{"compound": "FeNiO2 (iron nickel oxide)", "space_group": "P4/mmm, No. 123", "system": "-0.75% (001) biaxial strain", "method": "PBE", "net spin moment [μB/atom]": 1.50}
{"compound": "Al2SiO5", "space_group": "Pnnm, No. 58", "system": "-0.75% (001) biaxial strain", "method": "PBE", "lattice parameter a [angstrom]": 7.818, "cell length b [angstrom]": 7.921, "cell length c [angstrom]": 5.637, "crystal density [g/cc]": 3.083, "mean nearest-neighbor separation [angstrom]": 1.713, "minimum first-shell coordination distance d_min of O [angstrom]": 1.632, "observed": "Al2SiO5 (Pnnm): a = 7.793, b = 7.897, c = 5.556 Å (single crystal, single-crystal X-ray diffraction, on the paper's own axes); unstrained Al2SiO5 (andalusite, Pnnm): density = 3.2 g/cm³ (293 K)"}
{"compound": "C16 Al2Cu", "method": "revPBE", "remark": "doubtful: it includes the strain energy of another functional's geometry", "E_f [eV atom⁻¹]": -0.14, "observed": "formation enthalpy = -9.75 kcal/mol, or -0.141 eV/atom (298 K)"}
{"compound": "In2MnFeO6 (indium manganese iron oxide)", "space_group": "R3, No. 146", "system": "with the lattice vectors of Bi2MnFeO6", "method": "revPBE", "electronic density of states near the Fermi level (within about 0.2 eV) [states/eV per atom]": 0.532, "spin polarization near the Fermi level [%]": -20.45, "max. atomic spin moment m_s [Bohr magnetons]": 3.780}
{"compound": "Ir-Ni-Cu-Al compound IrNi3Cu2Al4", "space_group": "P3m1, No. 156", "method": "AM05", "calculated band gap [eV]": 0.00}
{"compound": "Ruddlesden-Popper Sr2ZrO4", "space_group": "I4/mmm", "system": "+1.6% biaxial strain in the (001) plane", "method": "r2SCAN", "lattice parameter a [angstrom]": 4.189, "cell length c [angstrom]": 12.66, "crystal density [g/cc]": 4.941, "mean nearest-neighbor separation [angstrom]": 2.178, "minimum first-shell coordination distance d_min of Zr [angstrom]": 2.094, "first-shell Zr bond distance (max.) [angstrom]": 2.094}
{"compound": "Hf2SnS6 (hafnium tin sulfide)", "system": "two-dimensional (2D) nanosheet", "method": "WC", "hole eff. mass (directional harmonic avg.) [m_e]": 0.401}
{"compound": "Pt-Fe-Co-Ni compound PtFeCo3Ni3", "space_group": "P4mm, No. 99", "method": "PBEsol", "net spin moment [μB/atom]": 1.26}
{"compound": "HfSeS", "space_group": "P-3m1", "system": "-4.5% biaxial strain in the (0001) plane", "method": "PBE+D3(BJ)", "lattice parameter a [angstrom]": 3.492, "cell length c [angstrom]": 24.07, "crystal density [g/cc]": 7.567, "mean nearest-neighbor separation [angstrom]": 2.570, "minimum first-shell coordination distance d_min of S [angstrom]": 2.513, "first-shell S bond distance (max.) [angstrom]": 2.516}
{"compound": "LaSc5Al2O12", "space_group": "Cm", "method": "PBEsol", "hole eff. mass (directional harmonic avg.) [m_e]": 2.186}
{"compound": "delta-GaSe", "space_group": "P63mc", "method": "PBE+D3(BJ)", "elastic stiffness c33 [GPa]": 36.23, "elastic stiffness c44 [GPa]": 9.60}
{"compound": "EuCd", "space_group": "R-3m", "method": "MACE-MPA-0 (machine-learned potential)", "remark": "doubtful: it relaxed to a cell whose proportions differ from the given one's by over 8%", "cell volume per atom [Å^3/atom]": 34.1}
{"compound": "Hf2ZrNbO8 (hafnium zirconium niobium oxide)", "space_group": "Pmm2, No. 25", "system": "ε_[001] = +2.4%, uniaxial", "method": "PBEsol", "lattice parameter a [angstrom]": 3.546, "cell length b [angstrom]": 3.547, "cell length c [angstrom]": 10.44, "crystal density [g/cc]": 8.465, "mean nearest-neighbor separation [angstrom]": 2.047, "minimum first-shell coordination distance d_min of Zr [angstrom]": 2.060}
{"compound": "Rh-Co-Al compound RhCoAl2", "space_group": "Fm-3m, No. 225", "method": "SevenNet-0 (machine-learned potential)", "bulk modulus [GPa]": 189}
{"compound": "AgGaSe2", "space_group": "P3m1", "system": "on the lattice of AgInSe2", "method": "PBEsol", "calculated band gap [eV]": 0.00, "observed": "unstrained AgGaSe2 (I-42d): band gap = 1.8 eV (powder, optical band gap)"}
{"compound": "Ru-Co compound RuCo2", "space_group": "I4/mcm, No. 140", "method": "r2SCAN", "electronic density of states near the Fermi level (within about 0.2 eV) [states/eV per atom]": 0.685, "spin polarization near the Fermi level [%]": -9.65, "max. atomic spin moment m_s [Bohr magnetons]": 1.937}
{"compound": "AlB7N8", "space_group": "Cm, No. 8", "system": "(001) in-plane biaxial strain of +3%, no out-of-plane cell relaxation", "method": "CHGNet 0.3.0 (machine-learned potential)", "E_strained − E_unstrained [meV per atom]": 23.65, "half-trace of the in-plane stress tensor (compression negative) [GPa]": 18.67}
{"compound": "CoAuBi4", "space_group": "C2/m", "method": "PBE", "electronic density of states near the Fermi level (within about 0.2 eV) [states/eV per atom]": 0.605}
{"compound": "V7HgO12 (vanadium mercury oxide)", "space_group": "C2/m, No. 12", "method": "PBE+U", "calculated E_CBM − E_VBM over the mesh k-points only (may exceed the true E_g, taken as 0 if below 0.1 eV) [eV]": 0.00}
{"compound": "Hg4Se3Te", "space_group": "P3m1", "method": "PBEsol", "bulk modulus [GPa]": 48}
{"compound": "GeSi4C5", "space_group": "Cm", "method": "PBE", "remark": "doubtful", "m_e* [m_e]": 0.30}
{"compound": "rock-salt SnAs", "system": "[110], [001] shear strain component = +2.4%", "method": "PBE", "remark": "doubtful", "electronic density of states near the Fermi level (within about 0.2 eV) [states/eV per atom]": 0.349}
{"compound": "NaBiZr2O6 (sodium bismuth zirconium oxide)", "space_group": "P4mm, No. 99", "method": "MACE-MPA-0+D3(BJ) (machine-learned potential)", "remark": "without LO-TO splitting", "highest optical phonon frequency at Γ [cm-1]": 748}
{"compound": "wurtzite AlP", "space_group": "P6_3mc, No. 186", "system": "uniaxially strained by +3% along [11-20], zero transverse strain", "method": "HSE06", "calculated E_g (direct) [eV]": 2.905, "observed": "unstrained AlP (F-43m): smallest direct gap = 3.62 eV (experimental value from Madelung's handbook)"}
{"compound": "GeSi11", "space_group": "Cm, No. 8", "system": "-2.4% (001) biaxial strain", "method": "GFN1-xTB (tight binding)", "cell volume per atom [Å^3/atom]": 21.6}
{"compound": "half-Heusler TaFeSb", "system": "-0.5% (001) biaxial strain", "method": "PBEsol", "calculated E_g (direct) [eV]": 1.542}
{"compound": "NiSi (nickel silicide)", "space_group": "Pmmn, No. 59", "system": "ε_[010] = +1.2%, uniaxial", "method": "PET-OMat-S (machine-learned potential)", "lowest q = 0 optical phonon frequency ν_opt (minus sign if imaginary) [cm-1]": 182.0}
{"compound": "ordered Ge0.5Si0.5O2", "space_group": "F-43m, No. 216", "method": "AM05", "cell volume per atom [Å^3/atom]": 19.3}
{"compound": "ordered CsI0.5Br0.5", "space_group": "Fm-3m, No. 225", "method": "PBE", "⟨ε_∞⟩": 3.261, "long-wavelength index of refraction (isotropic average)": 1.806, "signed birefringence (n_ε − n_ω)": 0.000}
{"compound": "TaCu", "space_group": "P-6m2", "method": "r2SCAN", "cell volume per atom [Å^3/atom]": 15.3}
{"compound": "AlBNP", "space_group": "P3m1, No. 156", "system": "(0001) in-plane biaxial strain of +2%, no out-of-plane cell relaxation", "method": "LDA", "lowest q = 0 optical phonon frequency ν_opt (minus sign if imaginary) [cm-1]": 183.7}
{"compound": "Y4Cr3B6 (yttrium chromium boride)", "space_group": "R-3m, No. 166", "method": "PBE", "E_f [eV atom⁻¹]": -0.36}